First-principles data

| formula | symmetry | system | functional | remark | result | expt. |
|---|---|---|---|---|---|---|
| full-Heusler HfPd2In | - | - | HISS | - | density of states within about 0.2 eV of the Fermi energy 0.426 states/eV per atom; mean Fermi velocity ⟨v_F⟩ 6.017 10⁵ m/s; shear modulus (VRH average) 48.28 GPa; VRH Young's modulus 131.6 GPa; elastic stiffness c11 192.4 GPa; elastic stiffness c12 144.3 GPa | - |
| CsNaIn2Si2 | P4mm, tetragonal | - | DFT (r2SCAN) | - | density of states within about 0.2 eV of the Fermi energy 0.160 states/eV per atom | - |
| FePdPt2 | P4/mmm | +1.5% uniaxial strain along [110], other dimensions held | hybrid DFT (HSE06) | - | density of states within about 0.2 eV of the Fermi energy 0.417 states/eV per atom; maximum local spin moment 3.845 Bohr magnetons; E_strain 3.627 meV atom⁻¹; stress along the uniaxial loading direction (positive for tension) 5.050 GPa | - |
| silver | Fm-3m, cubic | +3% biaxial strain in the (111) plane | SCAN+rVV10 | - | density of states within about 0.2 eV of the Fermi energy 0.261 states/eV per atom; mean Fermi velocity ⟨v_F⟩ 14.62 10⁵ m/s; direction-averaged Drude plasma frequency 9.162 eV; in-plane Drude plasma frequency 9.093 eV; free-carrier plasma energy in the c direction 9.300 eV; mean ρ_0 × λ over crystal directions 8.733 10⁻¹⁶ Ω m² | unstrained Ag (Fm-3m): plasma energy = 9.1 eV (Drude, interband term separate), plasma energy = 9.2 eV (Drude fit with constant interband permittivity), plasma energy = 8.9 eV (Drude fit to optical data) |
| ZrIr2Zn | P4/mmm, tetragonal | -1.5% biaxial strain in the (110) plane | DFT (LDA) | - | density of states within about 0.2 eV of the Fermi energy 0.209 states/eV per atom; mean Fermi velocity ⟨v_F⟩ 5.764 10⁵ m/s; E_strain 10.17 meV atom⁻¹; average in-plane stress (tensile positive) -6.904 GPa | - |
| ZrVRu2 | P4/mmm | - | hybrid DFT (HSE06) | - | density of states within about 0.2 eV of the Fermi energy 0.821 states/eV per atom; mean Fermi velocity ⟨v_F⟩ 3.196 10⁵ m/s | - |
| Pt5Au | P4/mmm, tetragonal | -2.4% biaxial strain in the (001) plane | hybrid DFT (HSE06) | - | density of states within about 0.2 eV of the Fermi energy 0.985 states/eV per atom; average in-plane stress (tensile positive) -4.273 GPa | - |
| Ti3CuAl2 | P4/mmm | - | DFT-PBEsol | - | density of states within about 0.2 eV of the Fermi energy 0.820 states/eV per atom; shear modulus (VRH average) 66.71 GPa; VRH Young's modulus 170.4 GPa; elastic stiffness c11 194.2 GPa; elastic stiffness c12 79.89 GPa; elastic stiffness c13 107.0 GPa | - |
| NbPdAl | I4mm, tetragonal | - | hybrid DFT (HSE06) | - | density of states within about 0.2 eV of the Fermi energy 0.289 states/eV per atom; mean Fermi velocity ⟨v_F⟩ 5.698 10⁵ m/s | - |
| In2Au2Sn | P-3m1 | - | hybrid DFT (HSE06) | doubtful | density of states within about 0.2 eV of the Fermi energy 0.331 states/eV per atom | - |
| WTiC2 | Amm2 | - | DFT (LDA) | - | density of states within about 0.2 eV of the Fermi energy 0.512 states/eV per atom | - |
| EuCu2Sn2 | C2/m, monoclinic | on the lattice of CaCu2Sn2 | DFT-PBEsol | doubtful | density of states within about 0.2 eV of the Fermi energy 1.372 states/eV per atom | - |
| AlB2 | P6/mmm | +1.2% uniaxial strain along [11-20] | hybrid DFT (HSE06) | - | density of states within about 0.2 eV of the Fermi energy 0.108 states/eV per atom; E_strain 1.998 meV atom⁻¹; stress along the uniaxial loading direction (positive for tension) 6.436 GPa | - |
| hcp Ir | P63/mmc | - | DFT (r2SCAN) | - | density of states within about 0.2 eV of the Fermi energy 1.156 states/eV per atom; shear modulus (VRH average) 153.6 GPa; VRH Young's modulus 405.6 GPa; energy relative to fcc 93.11 meV atom⁻¹; VRH Poisson's ratio 0.320; polycrystalline longitudinal elastic wave velocity v_l 5.110 km/s | Ir (Fm-3m): Young's modulus = 524 GPa (bulk value); Ir (cubic, Fm-3m): Poisson's ratio = 0.2495 (298 K); Ir (fcc, Fm-3m): shear modulus = 210 GPa (293 K), longitudinal speed of sound = 5380 m/s (293 K) |
| ScTiMn4 | F-43m | -3% biaxial strain in the (111) plane, other dimensions held | mBEEF | doubtful | density of states within about 0.2 eV of the Fermi energy 0.765 states/eV per atom; spin polarisation in the vicinity of the Fermi level 34.87 %; maximum local spin moment 1.508 Bohr magnetons | - |
| La2ZnSn | Pmm2, orthorhombic | - | WC | - | density of states within about 0.2 eV of the Fermi energy 0.690 states/eV per atom; mean Fermi velocity ⟨v_F⟩ 2.822 10⁵ m/s | - |
| RhCu4 | I4/mmm, tetragonal | - | optB88-vdW | - | density of states within about 0.2 eV of the Fermi energy 0.790 states/eV per atom | - |
| NbNi | Pmma, orthorhombic | - | DFT (LDA) | - | density of states within about 0.2 eV of the Fermi energy 1.034 states/eV per atom; mean Fermi velocity ⟨v_F⟩ 3.207 10⁵ m/s | - |
| TaMoW2 | P2/m, monoclinic | - | WC | - | density of states within about 0.2 eV of the Fermi energy 0.384 states/eV per atom; mean Fermi velocity ⟨v_F⟩ 7.462 10⁵ m/s | - |
| Mo4C | I41/amd | - | LAK | - | density of states within about 0.2 eV of the Fermi energy 0.669 states/eV per atom | - |
| YZnP | P-6m2, hexagonal | on the lattice of YCuP | DFT (LDA) | - | density of states within about 0.2 eV of the Fermi energy 0.101 states/eV per atom | - |
| hcp zinc | - | started as hcp | DFT (LDA) | - | density of states within about 0.2 eV of the Fermi energy 0.186 states/eV per atom; mean Fermi velocity ⟨v_F⟩ 14.44 10⁵ m/s; direction-averaged Drude plasma frequency 9.221 eV; in-plane Drude plasma frequency 8.620 eV; free-carrier plasma energy in the c direction 10.32 eV; mean ρ_0 × λ over crystal directions 9.135 10⁻¹⁶ Ω m² | plasma energy = 10 eV |
| YNiRh | P-6m2 | on the lattice of YNiCu | DFT (LDA) | - | density of states within about 0.2 eV of the Fermi energy 0.237 states/eV per atom; mean Fermi velocity ⟨v_F⟩ 2.621 10⁵ m/s; maximum local spin moment 0.000 Bohr magnetons | - |
| MgZn2Ir | Fm-3m, cubic | - | DFT-PBEsol | - | density of states within about 0.2 eV of the Fermi energy 0.367 states/eV per atom; mean Fermi velocity ⟨v_F⟩ 8.332 10⁵ m/s; direction-averaged Drude plasma frequency 7.108 eV; mean ρ_0 × λ over crystal directions 8.705 10⁻¹⁶ Ω m² | - |